First-principles data

Q: What does DFT (PBEsol) give for In5Ga3As8 (space group Pmm2) (Pmm2 order with 54% unlike pairs)?
A: The energy relative to the Pmm2 order with 38% unlike pairs is -0.131 meV/atom.

Q: What does r2SCAN+rVV10 give for LaLuTa2N4O2 (space group Fmm2, #42)?
A: The onset of strong absorption (10 per μm) is 2.049 eV, the reflectance at 589 nm is 32.63 %, the refractive index at 589 nm is 3.582, the extinction coefficient at 589 nm is 0.522, the refractive index at 193 nm is 2.201 and the extinction coefficient at 193 nm is 1.289.

Task: estimate the r2SCAN meta-GGA result for Ag2B2SSe3 (space group P1, #1) (P1 atomic arrangement with 50% mixed pairs).
Answer: volume 18.3 Å³/atom

Task: estimate the PET-OMat-S (machine-learned potential) result for cobalt germanide (Co7Ge) (space group Fm-3m, #225).
Answer: lowest optical phonon at the zone centre (negative if imaginary) 106.2 cm⁻¹

Q: What does r2SCAN meta-GGA give for intermetallic CuMo8 (space group I4/mmm, #139) (+1% axial strain in the [110] direction)?
A: The lattice constant a is 9.375 Å, the lattice constant c is 3.141 Å, the density is 10.00 g/cm³, the mean distance to the nearest neighbour is 2.681 Å, the shortest distance from Cu to its first shell of neighbours is 2.708 Å and the longest distance from Cu to its first shell of neighbours is 2.729 Å.

Task: estimate the DFT-LDA result for Pt2Ru2GeSi3 (space group Pm).
Answer: formation energy -0.63 eV/atom

Q: What does DFT (PBEsol) give for chalcopyrite MgSiN2 (-2.4% equibiaxial strain in (001))?
A: The calculated band gap is 3.30 eV.
When unstrained MgSiN2 (wurtzite-type superstructure, orthorhombic, Pna21) is measured, the band gap is 5.6 eV (powder, X-ray absorption and emission spectroscopy).

Task: estimate the DFT (PBEsol) result for Hg4SSe2Te (space group P-4m2, #115).
Answer: formation energy -0.17 eV/atom

Task: estimate the HSE06 hybrid DFT result for Mg2InSbO6 (space group R3, #146) (+2% axial strain in the [0001] direction).
Answer: onset of strong absorption (10 per μm) 5.114 eV, reflectance at 589 nm 8.481 %, refractive index at 589 nm 1.822, extinction coefficient at 589 nm 0.000, refractive index at 193 nm 2.060 and extinction coefficient at 193 nm 0.340

Task: estimate the DFT (PBEsol) result for ytterbium ruthenium oxide (YbRuO3) (space group Pnma, #62).
Answer: volume 11.0 Å³/atom

Task: estimate the DFT (PBEsol) result for HfSiO4 (space group Pmmm, #47).
Answer: formation energy -2.96 eV/atom
Experimentally, HfSiO4 (I41/amd) has a formation enthalpy of -2050 kJ/mol (powder, 298 K, drop solution calorimetry).

Q: What does r2SCAN+rVV10 give for copper chromium bromide (Cu2CrBr6) (space group R3, #146) (in the unit cell of Cu2CrCl6)?
A: The calculated band gap is 0.00 eV.

Q: What does r2SCAN meta-GGA give for intermetallic ZrRuFeSn (space group P4_2/mmc, #131)?
A: The energy relative to the F-43m order is 7.038 meV/atom.

Task: estimate the rev-vdW-DF2 result for TiSTe (space group P3m1) (+1.2% biaxial strain in the (0001) plane).
Answer: density of states within about 0.2 eV of the Fermi level 0.469 states/eV per atom, energy relative to the unstrained cell 1.745 meV/atom and mean in-plane stress, positive in tension 1.271 GPa

Q: What does Tersoff (force field) give for Ge (space group P4_32_12, #96) (+0.5% equibiaxial strain in (001))?
A: The volume is 21.9 Å³/atom.
Measurements on unstrained Ge (P43212) find a volume of 20.45 Å³/atom (diffraction).

Q: What does MS0 give for hexagonal ZrO (space group P-62m)?
A: The calculated band gap is 0.00 eV.